lautite (CuAsS), (010)-oriented surface, 3.8 Å film / RPBE / ionization potential (IP) 4.95 eV
B20 manganese silicide (P213, No. 198) / PBE / volume per atom 11.5 Å3/atom [experiment: volume = 11.84 Å³/atom (diffraction)]